{"formula": "Al8 Mo1 Ti3", "sg": "No. 44", "case": "+3% biaxial strain in the (001) plane, other dimensions held", "xc": "PBEsol", "density of states within about 0.4 eV of the Fermi level [states/eV per atom]": 0.604, "energy relative to the unstrained cell [meV/atom]": 22.36, "mean in-plane stress, positive in tension [GPa]": 7.348}
{"formula": "wurtzite InAs", "sg": "P63mc", "xc": "PET-OMat-S (machine-learned potential)", "shear modulus (Hill average) [GPa]": 24.91, "Young's modulus (Hill average) [GPa]": 63.61, "elastic constant C11 [GPa]": 82.54, "elastic constant C12 [GPa]": 35.03, "elastic constant C13 [GPa]": 23.41, "elastic constant C33 [GPa]": 98.27, "experimental value": "InAs (F-43m): shear modulus = 29.5 GPa (isotropic average of measured elastic constants), Young's modulus = 74 GPa"}
{"formula": "O6 Sc1 Y3", "sg": "No. 164", "xc": "r²SCAN+rVV10", "remark": "doubtful", "electron effective mass [m_e]": 0.50}
{"formula": "C1 Si3", "sg": "No. 42", "xc": "GFN1-xTB (tight binding)", "bulk modulus [GPa]": 123}
{"formula": "Ge1 Si2 Sn1", "sg": "No. 187", "case": "+2.4% biaxial strain in the (0001) plane", "xc": "PBEsol", "calculated band gap [eV]": 0.0}
{"formula": "W3Mo", "sg": "R-3m", "case": "-1% biaxial strain in the (0001) plane", "xc": "PBE", "volume [Å³/atom]": 16}
{"formula": "Si5C3Ge2", "sg": "Imm2", "xc": "GFN1-xTB (tight binding)", "remark": "doubtful: it relaxed to a cell whose proportions differ from the given one's by over 8%", "volume [Å³/atom]": 15}
{"formula": "Hf1 S8 Ti2 Zr1", "sg": "No. 6", "case": "-2.4% biaxial strain in the (001) plane", "xc": "GFN1-xTB (tight binding)", "remark": "doubtful: it relaxed to a cell whose proportions differ from the given one's by over 8%", "hole mass (harmonic mean over directions) [m_e]": 0.806, "energy relative to the unstrained cell [meV/atom]": 9.283, "mean in-plane stress, positive in tension [GPa]": -3.469}
{"formula": "O6 Sr2 Ti1 Zr1", "sg": "No. 99", "xc": "RPBE", "remark": "doubtful: it includes the strain energy of another functional's geometry", "formation energy [eV/atom]": -3.0}
{"formula": "MnCrB7C", "sg": "Pm", "xc": "PBE", "remark": "doubtful: it includes the strain energy of another functional's geometry", "formation energy [eV/atom]": -0.2}
{"formula": "Au1 F4 Na1", "sg": "No. 140", "case": "+2% biaxial strain in the (110) plane", "xc": "PBE", "remark": "doubtful", "hole mass (harmonic mean over directions) [m_e]": 2.596}
{"formula": "Al1 N5 Sc4", "sg": "No. 166", "xc": "PET-OMAD-S (machine-learned potential)", "elastic constant C44 [GPa]": 144.8, "Poisson's ratio (Hill average)": 0.203, "longitudinal speed of sound in a polycrystal [km/s]": 9.757, "transverse speed of sound in a polycrystal [km/s]": 5.957, "elastic Debye temperature [K]": 892.7}
{"formula": "ThNi2Ge2", "sg": "I4/mmm", "case": "+0.75% biaxial strain in the (001) plane", "xc": "r2SCAN", "strain normal to the (001) plane [%]": -0.728}
{"formula": "GePb3C3Sn", "sg": "Pmm2", "case": "-2.25% uniaxial strain along [100]", "xc": "PBEsol", "density of states within about 0.2 eV of the Fermi level [states/eV per atom]": 0.198}
{"formula": "Sn3MgO4", "sg": "P4mm", "xc": "LDA", "remark": "doubtful: it includes the strain energy of another functional's geometry", "formation energy [eV/atom]": -1.6}
{"formula": "Pb1 Te3 Zr1", "sg": "No. 194", "xc": "PBEsol", "calculated band gap [eV]": 0.0}